Calculated properties

With PBEsol, we obtain for pyrite-type PtP$_2$ in Pa$\bar{3}$ (-1.5% isotropic strain within the (001) plane) a computed smallest direct gap of 1.597 eV.
With PBEsol, we obtain for SnGeSi2O8 in C2 a hole mass (harmonic mean over directions) of 3.443 m_e.
With TPSS, we obtain for CsBaSb$_4$ in Pm (+1% isotropic strain within the (100) plane) a density of states within about 0.2 eV of the Fermi level of 0.306 states/eV per atom.
Calculations on MgMoO3 in Cmcm with MACE-MPA-0 (machine-learned potential) (remark: doubtful: it relaxed to a cell whose proportions differ from the given one's by over 8%; without LO-TO splitting) yield a highest zone-center phonon of 557 cm-1.
Calculations on Hf$_2$ZrVSe$_8$ in P$\bar{3}$m1 with PBE+rVV10L yield a density of states within about 0.4 eV of the Fermi level of 0.332 states/eV per atom, a spin polarisation near the Fermi level of 58.19 % and a largest spin moment on one atom of 1.381 μB.
Calculations on Nb5S4 in I4/m with PET-OMat-S (machine-learned potential) yield a shear modulus (Hill average) of 76.86 GPa, a Young's modulus (Hill average) of 194.5 GPa, an elastic constant C11 of 215.5 GPa, an elastic constant C12 of 112.5 GPa, an elastic constant C13 of 83.80 GPa and an elastic constant C33 of 253.3 GPa.
Calculations on Zr$_2$CoCu in Pm (+0.75% uniaxial strain parallel to [001]) with SevenNet-l3i5 (machine-learned potential) yield an energy relative to the unstrained cell of 0.120 meV/atom and a uniaxial stress, positive in tension of 0.304 GPa.
With PBEsol, we obtain for HfCrN$_2$ in P$\bar{6}$m2 (remark: doubtful) a formation energy of -0.93 eV/atom.
Calculations on VPtS$_4$ in P$\bar{3}$m1 with rev-vdW-DF2 yield a formation energy of -0.70 eV/atom.
With r2SCAN0, we obtain for B$_3$Al$_2$Sb$_5$ in I$\bar{4}$m2 a computed smallest direct gap of 1.429 eV.
With PBEsol, we obtain for BaCaTi$_2$O$_6$ in Imm2 an electron effective mass of 0.87 m_e.
With r²SCAN, we obtain for CaMnO$_3$ in Pm$\bar{3}$m (at 5 GPa) (remark: doubtful) a computed band gap of 1.12 eV. In the lab, CaMnO3 (Pnma) at ambient pressure shows a band gap of 1.55 eV (onset of optical conductivity).
Calculations on NbSiC$_2$ in R3m with PET-OMat-S (machine-learned potential) (remark: without LO-TO splitting) yield a highest zone-center phonon of 702 cm-1.
Calculations on rock-salt TiN in Fm-3m with PBEsol yield a volume of 9.3 Å³/atom. Measurements on it find a volume of 9.51 Å³/atom (diffraction).
Calculations on B1 LiH (+1.5% uniaxial strain parallel to [110]) with PBE+D3(BJ) yield a computed band gap of 2.83 eV.
With PBE, we obtain for Ag$_3$AuCu$_2$Sn$_2$ in Amm2 (at 10 GPa) a volume of 16.5 Å³/atom.
With LDA (VWN), we obtain for WCu in R$\bar{3}$m (lattice fixed to that of TiCu) a computed band gap of 0.00 eV.
With vdW-DF-cx, we obtain for Al$_4$In$_7$GaN$_{12}$ in P3m1 a computed band gap of 0.60 eV.
With r2SCAN+D3(BJ), we obtain for Cd2SnCuO4 in P4mm a density of states within about 0.2 eV of the Fermi level of 0.120 states/eV per atom.
With HSE06@PBE, we obtain for AlNbO$_4$ in Cmmm (+3% uniaxial strain parallel to [001]) a computed smallest direct gap of 3.624 eV.
Calculations on RbTi2PCl6 in P4/mmm (on the lattice of RbZr2PCl6) with LDA yield a density of states within about 0.2 eV of the Fermi level of 1.637 states/eV per atom, a spin polarisation near the Fermi level of 30.45 % and a largest spin moment on one atom of 1.203 μB.
Calculations on ScInN$_2$ in R$\bar{3}$m (+2% isotropic strain within the (0001) plane) with PBE yield an energy relative to the unstrained cell of 11.90 meV/atom and a mean in-plane stress, positive in tension of 7.652 GPa.
Calculations on VNbO$_4$ in I$\bar{4}$m2 (FM ordering) with MS2 yield a magnetic moment of 0.33 μB/atom.
Calculations on a sheet of Mg2SnSe6O with HSE06 yield a computed smallest direct gap of 2.477 eV.